Simulation summary

a Co3Ge2(02-21) slab [R-3m, rhombohedral] was studied in DFT (r2SCAN), where its surface energy per unit area equals 1.49 J/m^2.
Cs3Sr2Cl7 [I4/mmm] was studied in DFT (r2SCAN), where its cell volume per atom equals 38.1 Å^3/atom.
Pt5SbTi [P4/mmm, tetragonal] was studied in DFT (r2SCAN), where its density ρ equals 16.00 g/cc, its energy relative to competing phases equals 13 meV/atom, its energy of cohesion equals 5.75 eV atom⁻¹ and its total DOS at the Fermi energy equals 0.73 per eV per atom.
Within DFT (r2SCAN), MgGeP2 [P-4m2] (no spin) is found to have a density ρ of 3.01 g/cc and an energy of cohesion of 3.43 eV atom⁻¹. When MgGeP2 (sphalerite, F-43m) is measured, the density is 2.92 g/cm³ (298 K, X-ray).
Within DFT (r2SCAN), FHf32 [Pm-3m, cubic] (no spin) is found to have a density ρ of 13.21 g/cc, an energy of cohesion of 6.31 eV atom⁻¹ and a total DOS at the Fermi energy of 1.101 per eV per atom.
yttrium monocarbide [C2/m, monoclinic] was studied in DFT (r2SCAN), where its elongation of the equilibrium morphology equals 1.29, its Wulff shape flatness equals 1.3, its Wulff area ratio A_{hkl}/A_total for the dominant form equals 38 %, its average surface energy γ_avg of the Wulff particle equals 0.99 J/m^2, its nanoparticle formation energy (size 5 nm) equals -0.195 eV atom⁻¹ and its degree of sphericity of the equilibrium crystal habit equals 0.86.
Within DFT (r2SCAN), a neutral N vacancy in β-Nb2N [P-31m] is found to have a total magnetic moment change ΔM upon vacancy formation of 0.00 μ_B.
LuO48Rh7Sr16Ta8 [I4/m, tetragonal] was studied in r2SCANh, where its cell volume per atom equals 12.6 Å^3/atom.
CdIn4SSb4 [R3m, rhombohedral] was studied in derived from HSE06, and from the study of doping limits (r2SCAN+rVV10, against HSE06's band edges), where its width of the Fermi-level window between the doping limits equals 0.77 eV.
GeSi2Se6 [Ibam] was studied in hybrid DFT (HSE06), where its calculated band gap equals 2.27 eV.
Within DFT (r2SCAN), a Ba4O16PdSn11(001) slab [Pm, monoclinic] is found to have a surface energy per unit area of 0.36 J/m^2.
BGd3O9W [P6_3, hexagonal] was studied in DFT (r2SCAN), where its heat of formation equals -3.27 eV atom⁻¹.
Y6Tl3O2 [I4/mmm] was studied in r2SCAN+rVV10, where its modulus of elasticity in shear equals 37 GPa and its modulus of elasticity equals 96 GPa.
FeSi-type GeRu was studied in r2SCANh, where its calculated band gap equals 0.60 eV. Experimentally, it has a band gap of 0.15 eV (B20 cubic, ceramic, electrical resistivity).
The (102) surface of Cu2CdSnTe4 [I-42m] (against: Si) was studied in band alignment (HSE06, as a correction to r2SCAN+rVV10), where its HSE06 electron injection barrier from Si equals -0.15 eV, its hole barrier Φh from Si at the HSE06 level equals -0.30 eV and its HSE06 carrier barrier min(ΔEc, ΔEv) from Si equals -0.30 eV.
A Cu-on-Mg substitution in wurtzite-derived Mg2N3P was studied in the study of a defect (r2SCAN, against HSE06's band edges), where its defect formation energy at mid-gap under the most favorable growth conditions equals 1.37 eV.
CdInCrS4 [Imma] was studied in r2SCAN+rVV10, where its net magnetic moment μ equals 0.00 μB per atom.
BRh3Sb [P-1, triclinic] was studied in DFT (r2SCAN), where its cell volume per atom equals 14.0 Å^3/atom.
Within DFT (r2SCAN), Th2Rh2Hg [P4/mbm] is found to have a cell volume per atom of 22.6 Å^3/atom.
The (111) surface of LiAg3 [Pm-3m] was studied in DFT (r2SCAN), where its vacuum work function equals 4.01 eV.
A Na interstitial in ordered CuInSe0.5S1.5 [C2, monoclinic] was studied in the study of a defect (r2SCAN, against HSE06's band edges), where its defect formation energy at mid-gap under the most favorable growth conditions equals 1.65 eV and its formation energy of the interstitial with the Fermi level at midgap, referenced to the pure element equals -0.21 eV.
Within DFT (r2SCAN), a trivanadium silicide(210) slab [P4_2/n, tetragonal] (remark: perhaps lowered by a distortion) is found to have a surface energy per unit area of 2.42 J/m^2.
Cu2Hf [P6/mmm, hexagonal] was studied in DFT (r2SCAN), where its bulk modulus B0 equals 141 GPa.
Bi2Mn2O7 [Fd-3m, cubic] was studied in DFT (r2SCAN), where its density ρ equals 8.19 g/cc, its energy relative to competing phases equals 51 meV/atom and its energy of cohesion equals 4.46 eV atom⁻¹.